DFT results

| Crystal | Space group | Case | Functional | Remark | Result | experiment |
|---|---|---|---|---|---|---|
| TiNbAlC | P$\bar{3}$m1 | +1.2% uniaxial strain along [1-100] | DFT-PBEsol | doubtful: the k-mesh, or the interpolation on it, may be too coarse | density of electronic states g(E) within roughly 0.2 eV on either side of the Fermi level 0.307 states/eV per atom | - |
| MoReS$_{4}$ | Pm | -1% uniaxial strain along [100] | PW91 | - | density of electronic states g(E) within roughly 0.2 eV on either side of the Fermi level 0.521 states/eV per atom | - |
| δ′-niobium mononitride | P6$_{3}$/mmc | - | DFT-r2SCAN | - | density of electronic states g(E) within roughly 0.2 eV on either side of the Fermi level 0.178 states/eV per atom; mean Fermi velocity ⟨v$_{F}$⟩ 4.534 10⁵ m/s; total energy with respect to the NaCl-type structure -200.9 meV per atom | - |
| MnP-type platinum silicide | - | -1.5% biaxial strain in the (001) plane | DFT-PBE | - | density of electronic states g(E) within roughly 0.2 eV on either side of the Fermi level 0.254 states/eV per atom; energy relative to the unstrained structure 5.953 meV per atom; ⟨σ$_{∥}$⟩ (tension positive) -4.050 GPa | - |
| ZrTiNb2N4 | R3m | -1% biaxial strain in the (0001) plane | optB88-vdW | - | density of electronic states g(E) within roughly 0.2 eV on either side of the Fermi level 0.415 states/eV per atom | - |
| Hf2Nb3 | Fmmm | -0.75% biaxial strain in the (100) plane | MS2 | - | density of electronic states g(E) within roughly 0.2 eV on either side of the Fermi level 1.568 states/eV per atom | - |
| Hf2Ti3CN4 | C2/m | +3% biaxial strain in the (100) plane, other dimensions held | DFT (LDA) | - | density of electronic states g(E) within roughly 0.2 eV on either side of the Fermi level 0.375 states/eV per atom; energy relative to the unstrained structure 38.63 meV per atom; ⟨σ$_{∥}$⟩ (tension positive) 19.00 GPa | - |
| titanium aluminide | P$\bar{6}$m2 | - | DFT-PBEsol | - | density of electronic states g(E) within roughly 0.2 eV on either side of the Fermi level 1.251 states/eV per atom; mean Fermi velocity ⟨v$_{F}$⟩ 2.965 10⁵ m/s | - |
| AuCuSn$_{2}$ | P$\bar{3}$m1 | - | revPBE+SOC | - | density of electronic states g(E) within roughly 0.2 eV on either side of the Fermi level 0.316 states/eV per atom; mean Fermi velocity ⟨v$_{F}$⟩ 10.95 10⁵ m/s | - |
| CoFe | P$\bar{6}$m2 | +6.75% shear strain between [0001] and [11-20] | DFT-PBEsol | not the ground state | density of electronic states g(E) within roughly 0.2 eV on either side of the Fermi level 1.540 states/eV per atom; near-E$_{F}$ spin polarization -66.34 %; maximum local spin moment 2.461 Bohr magnetons | unstrained CoFe (CuZn type, Pm-3m): ordered moment = 3 μB (for Fe, ordered state) |
| TiZr$_{2}$N$_{3}$ | P$\bar{3}$m1 | - | DFT-PBEsol | - | density of electronic states g(E) within roughly 0.2 eV on either side of the Fermi level 0.340 states/eV per atom; orientationally averaged unscreened plasma frequency 7.259 eV; intraband plasma frequency ω$_{p}$ (E ∥ ab) 7.080 eV; Drude plasma frequency for light polarized along c 7.604 eV; ρ × λ (directional average) 7.466 10⁻¹⁶ Ω m²; resistivity–mean free path product in the basal plane 7.592 10⁻¹⁶ Ω m² | - |
| TiNbSi$_{4}$ | I4/mmm | on the lattice of ScNbSi4 | AM05 | - | density of electronic states g(E) within roughly 0.2 eV on either side of the Fermi level 0.758 states/eV per atom | - |
| Heusler Co$_{2}$MnSi | - | - | LAK | - | density of electronic states g(E) within roughly 0.2 eV on either side of the Fermi level 0.295 states/eV per atom; mean Fermi velocity ⟨v$_{F}$⟩ 5.703 10⁵ m/s; near-E$_{F}$ spin polarization 75.57 %; maximum local spin moment 3.260 Bohr magnetons | ordered moment = 3.57 μB (Heusler, for Mn) |
| B2 RuTa | Pm$\bar{3}$m | - | r²SCAN+rVV10 | - | density of electronic states g(E) within roughly 0.2 eV on either side of the Fermi level 1.462 states/eV per atom; mean Fermi velocity ⟨v$_{F}$⟩ 3.485 10⁵ m/s | - |
| Hf$_{3}$NiSi$_{4}$ | Pm | - | DFT-r2SCAN | - | density of electronic states g(E) within roughly 0.2 eV on either side of the Fermi level 0.441 states/eV per atom | - |
| TaSbSe$_{5}$ | I4mm | - | DFT-PBEsol | - | density of electronic states g(E) within roughly 0.2 eV on either side of the Fermi level 0.430 states/eV per atom | - |
| SnAs2Se2Te2 | - | sheet, on the lattice of SnSb2Se2Te2 | DFT-r2SCAN | doubtful | density of electronic states g(E) within roughly 0.2 eV on either side of the Fermi level 0.070 states/eV per atom | - |
| TiMo | Cmmm | - | DFT-PBE | - | density of electronic states g(E) within roughly 0.2 eV on either side of the Fermi level 1.194 states/eV per atom; total energy with respect to the Cmme structure -66.39 meV per atom | - |
| MgCuO2 | P-6m2 | -1% biaxial strain in the (0001) plane | DFT-r2SCAN | - | density of electronic states g(E) within roughly 0.2 eV on either side of the Fermi level 0.438 states/eV per atom; mean Fermi velocity ⟨v$_{F}$⟩ 2.992 10⁵ m/s; ⟨σ$_{∥}$⟩ (tension positive) -2.365 GPa | - |
| Ge$_{2}$Si | I4/mmm | - | optB88-vdW | doubtful | density of electronic states g(E) within roughly 0.2 eV on either side of the Fermi level 0.479 states/eV per atom | - |
| TiCoNiAl | Pmmm | - | LAK | - | density of electronic states g(E) within roughly 0.2 eV on either side of the Fermi level 0.795 states/eV per atom; mean Fermi velocity ⟨v$_{F}$⟩ 3.108 10⁵ m/s | - |
| NaMnP | P4/nmm | - | DFT-r2SCAN | - | density of electronic states g(E) within roughly 0.2 eV on either side of the Fermi level 0.550 states/eV per atom; near-E$_{F}$ spin polarization -23.19 %; maximum local spin moment 2.406 Bohr magnetons | ordered moment = 3.63 μB (for Mn, at 15 K, by neutron diffraction) |
| Lu$_{2}$MoN$_{2}$O$_{2}$ | P$\bar{6}$m2 | at 2.5 GPa | PW91 | - | density of electronic states g(E) within roughly 0.2 eV on either side of the Fermi level 0.277 states/eV per atom | - |
| TiNi$_{3}$Si$_{3}$Ge | Pm | - | TPSS | - | density of electronic states g(E) within roughly 0.2 eV on either side of the Fermi level 0.573 states/eV per atom | - |